Simulation summary

PBE+D3(BJ) predicts that MgO (space group Fm$\bar{3}$m) has a static relative permittivity of 9.8. As measured, MgO (Fm-3m) has a static permittivity of 9.8 (bulk). PBEsol predicts that ZrHfO4 (space group I-4m2) (+1.5% biaxial strain in the (001) plane) has a static relative permittivity of 15.5. In experiments on Hf0.5Zr0.5O2 (alloy, mixed orthorhombic/tetragonal), the static permittivity is 36 (298 K, 10 nm ALD film, oxygen-rich (10 s ozone dose), 1 kHz, zero bias, small-signal capacitance). PBEsol gives rhombohedral KNbO$_{3}$ a static relative permittivity of 46.1. As measured, KNbO3 (perovskite, Amm2) has a static permittivity of 700 (298 K). PBEsol gives zincblende CdS (remark: doubtful) a static relative permittivity of 10.0. Experiment gives CdS (P63mc) a static permittivity of 9.3. PBE gives CdZnS$_{2}$ (space group P3m1) (+0.75% uniaxial strain along [1-100]) (remark: doubtful) a static relative permittivity of 9.9. PBEsol predicts that Al$_{4}$PAs$_{2}$Sb (space group Cm) (remark: doubtful) has a static relative permittivity of 12.0. PBE gives tetragonal Sr$_{2}$MgWO$_{6}$ a static relative permittivity of 23.3. PBEsol gives PdF2-type MgF$_{2}$ a static relative permittivity of 9.6. In the lab, MgF2 (P42/mnm) shows a static permittivity of 5.5. PBEsol predicts that Ti$_{4}$PdPt$_{3}$Si$_{4}$ (space group P$\bar{4}$3m) (remark: doubtful) has a static relative permittivity of 23.5. PBE gives GaAl2As3 (space group I-4m2) (+2% biaxial strain in the (001) plane) (remark: doubtful) a static relative permittivity of 13.8. PBE predicts that ScAlN$_{2}$ (space group R$\bar{3}$m) has a static relative permittivity of 33.8. PBE predicts that MgZnO2 (space group P-4m2) has a static relative permittivity of 7.7. PBEsol predicts that anhydrite (CaSO$_{4}$) (space group Cmcm) has a static relative permittivity of 7.1. Experiment gives it a static permittivity of 6.09 (anhydrite). PBE gives alpha-Al2O3 (space group R-3c) (-3.6% biaxial strain in the (0001) plane) a static relative permittivity of 9.5. Experimentally, unstrained Al2O3 (α, R-3c) has a static permittivity of 9.9 (ceramic, at 1 GHz). PBE predicts that tetragonal perovskite PbTiO$_{3}$ (+1.5% uniaxial strain along [110], other dimensions held) has a static relative permittivity of 33.4. Experimentally, unstrained PbTiO3 (P4mm) has a static permittivity of 200 (ceramic, approximate). PBE+D3(BJ) gives BiTeF (space group P6$_{3}$mc) a static relative permittivity of 31.5. PBEsol+D3(BJ)-ATM gives quartz (SiO$_{2}$) (space group P3$_{2}$21) a static relative permittivity of 4.8. When SiO2 (P3221) is measured, the static permittivity is 4.49 (quartz, 293 K). r2SCAN predicts that GaAlSb$_{2}$ (space group P$\bar{4}$m2) (remark: doubtful) has a static relative permittivity of 13.8. PBEsol predicts that TiSi$_{2}$O$_{6}$ (space group C222) (+1.5% biaxial strain in the (001) plane, other dimensions held) has a static relative permittivity of 5.5. PBEsol gives La$_{2}$O$_{3}$ (space group P6/mmm) (started as P-62m) a static relative permittivity of 20.1. As measured, La2O3 (phase not stated) has a static permittivity of 30 (gate dielectric material). PBEsol predicts that cubic Cs$_{3}$AlF$_{6}$ (+2% uniaxial strain along [111]) has a static relative permittivity of 12.0. PBEsol gives GaP (space group R$\bar{3}$m) (+3.6% biaxial strain in the (0001) plane) (remark: doubtful) a static relative permittivity of 14.7. Experimentally, unstrained GaP (cubic, F-43m) has a static permittivity of 11.1. PBEsol predicts that WN$_{2}$ (space group P$\bar{6}$m2) has a static relative permittivity of 13.7. PBE predicts that ScInN$_{2}$ (space group R$\bar{3}$m) (+0.5% biaxial strain in the (0001) plane) has a static relative permittivity of 49.7. PBE+D3(BJ) predicts that BeBr$_{2}$ (space group Ibam) has a static relative permittivity of 4.1. PBEsol gives orthorhombic MgSiN$_{2}$ (space group Pna2$_{1}$) (-1.2% biaxial strain in the (010) plane) a static relative permittivity of 8.8. As measured, unstrained MgSiN2 (Pna21) has a static permittivity of 9.5 (powder). PBE gives Al$_{5}$P$_{3}$As$_{2}$ (space group R3m) a static relative permittivity of 10.8. PBEsol gives InAl5As6 (space group Pmm2) (remark: doubtful) a static relative permittivity of 12.3. PBEsol predicts that In$_{2}$GaAlO$_{6}$ (space group P$\bar{6}$m2) (+0.75% uniaxial strain along [0001]) has a static relative permittivity of 11.5. LDA gives rock-salt NaCl (space group Fm-3m) a static relative permittivity of 5.5. In the lab, it shows a static permittivity of 5.9. PBEsol predicts that MgCd$_{2}$ZnS$_{4}$ (space group P3m1) (-1.2% uniaxial strain along [11-20]) has a static relative permittivity of 8.7. PBEsol predicts that wurtzite BeO (space group P63mc) has a static relative permittivity of 7.1. Experiment gives it a static permittivity of 6.7 (at 10 GHz).